Computed values

## Fe4LuB (P6/mmm, #191)
DFT-r2SCAN results
largest atomic moment: 2.77 μB
magnetisation: 1.28 T
size of the spin polarisation at Fermi level: 6 %
lead of parallel spins over the best other order: 26 meV per magnetic atom
expt.: saturation moment per atom 0.87 μB (CeCo4B type, 4.2 K)

## Li4Ti5V3O16 (Cm)
r²SCAN+U results
largest atomic moment: 1.86 μB
magnetisation: 0.00 T
lead of parallel spins over the best other order: -2 meV per magnetic atom

## Ga2MgSc (P4/mmm, #123)
DFT-r2SCAN results
largest atomic moment: 0.31 μB
magnetisation: 0.00 T
size of the spin polarisation at Fermi level: 0.00 %
lead of parallel spins over the best other order: -13 meV per magnetic atom

## SrV4O9 (P4/n)
r²SCAN+U results
remark: the magnetic order is undecided
largest atomic moment: 0.70 μB
magnetisation: 0.00 T
lead of parallel spins over the best other order: -3 meV per magnetic atom

## Co2TmGe2 (I4/mmm, #139)
DFT-r2SCAN results
remark: 4f moments left out
largest atomic moment: 0.80 μB
magnetisation: 0.00 T
size of the spin polarisation at Fermi level: 0.00 %
lead of parallel spins over the best other order: -7 meV per magnetic atom

## Cr5Sr5O14 (R-3m, #166)
DFT-r2SCAN results
largest atomic moment: 2.25 μB
magnetisation: 0.00 T
size of the spin polarisation at Fermi level: 92 %
lead of parallel spins over the best other order: -81 meV per magnetic atom

## Pd3MnGe2 (Pnma, #62)
DFT-r2SCAN results
remark: the magnetic order is undecided
largest atomic moment: 3.97 μB
magnetisation: 0.51 T
size of the spin polarisation at Fermi level: 25 %
lead of parallel spins over the best other order: 3 meV per magnetic atom

## V4LiOF11 (P1, #1)
r²SCAN+U results
largest atomic moment: 1.54 μB
magnetisation: 0.46 T
lead of parallel spins over the best other order: 3 meV per magnetic atom

## CaLaFeSbO6 (P21)
r²SCAN+U results
largest atomic moment: 3.40 μB
magnetisation: 0.00 T
lead of parallel spins over the best other order: -8 meV per magnetic atom

## 2H-niobium diselenide
DFT-r2SCAN results
remark: the magnetic order is undecided
largest atomic moment: 0.56 μB
magnetisation: 0.15 T
size of the spin polarisation at Fermi level: 64 %
lead of parallel spins over the best other order: 1 meV per magnetic atom

## V2F7 (C2/c)
r²SCAN+U results
largest atomic moment: 1.52 μB
magnetisation: 0.00 T
lead of parallel spins over the best other order: -2 meV per magnetic atom

## CrSI (Pmmn, #59)
r²SCAN+rVV10 results
remark: the magnetic order is undecided
largest atomic moment: 2.80 μB
magnetisation: 0.46 T
lead of parallel spins over the best other order: 0.0 meV per magnetic atom

## CoTi3N (Cmcm, #63)
DFT-r2SCAN results
remark: the magnetic order is undecided
largest atomic moment: 0.82 μB
magnetisation: 0.00 T
size of the spin polarisation at Fermi level: 0.00 %
lead of parallel spins over the best other order: -3 meV per magnetic atom

## Rh6FeMg5 (P4/mmm, #123)
DFT-r2SCAN results
largest atomic moment: 3.46 μB
magnetisation: 0.31 T
size of the spin polarisation at Fermi level: 3 %
lead of parallel spins over the best other order: 18 meV per magnetic atom

## TaWCo6 (P-6m2)
DFT-r2SCAN results
remark: the magnetic order is undecided
largest atomic moment: 1.18 μB
magnetisation: 0.00 T
size of the spin polarisation at Fermi level: 0.00 %
lead of parallel spins over the best other order: -2 meV per magnetic atom

## Cu3Cr3Te8 (R-3m)
DFT-r2SCAN results
largest atomic moment: 3.04 μB
magnetisation: 0.00 T
size of the spin polarisation at Fermi level: 0.00 %
lead of parallel spins over the best other order: -14 meV per magnetic atom

## FeMnCl4 (R-3m, #166)
r²SCAN+U+rVV10 results
remark: the magnetic order is undecided
largest atomic moment: 4.49 μB
magnetisation: 0.09 T
lead of parallel spins over the best other order: -1 meV per magnetic atom

## GaCo5Mn6 (Cmmm, #65)
DFT-r2SCAN results
largest atomic moment: 3.30 μB
magnetisation: 2.15 T
size of the spin polarisation at Fermi level: 48 %
lead of parallel spins over the best other order: 71 meV per magnetic atom

## HfFe6Ge6 (P6/mmm)
DFT-r2SCAN results
largest atomic moment: 2.52 μB
magnetisation: 0.00 T
size of the spin polarisation at Fermi level: 0.00 %
lead of parallel spins over the best other order: -34 meV per magnetic atom
expt.: ordered moment 1.9 μB (for Fe, powder neutron diffraction at low temperature)

## L10 CuNi
DFT-r2SCAN results
largest atomic moment: 0.37 μB
magnetisation: 0.19 T
size of the spin polarisation at Fermi level: 57 %
lead of parallel spins over the best other order: 7 meV per magnetic atom

## RuLiO3 (R3c, #161)
DFT-r2SCAN results
largest atomic moment: 1.27 μB
magnetisation: 0.00 T
lead of parallel spins over the best other order: -219 meV per magnetic atom

## Mo2VTi2 (I4/mmm, #139)
DFT-r2SCAN results
remark: the magnetic order is undecided
largest atomic moment: 0.44 μB
magnetisation: 0.18 T
size of the spin polarisation at Fermi level: 15 %
lead of parallel spins over the best other order: -1 meV per magnetic atom

## Co2YGe2 (I4/mmm, #139)
DFT-r2SCAN results
largest atomic moment: 0.92 μB
magnetisation: 0.00 T
size of the spin polarisation at Fermi level: 0.00 %
lead of parallel spins over the best other order: -30 meV per magnetic atom

## TiSBr (Pmmn, #59)
r²SCAN+D4 results
largest atomic moment: 0.53 μB
magnetisation: 0.00 T
size of the spin polarisation at Fermi level: 0.00 %
lead of parallel spins over the best other order: -16 meV per magnetic atom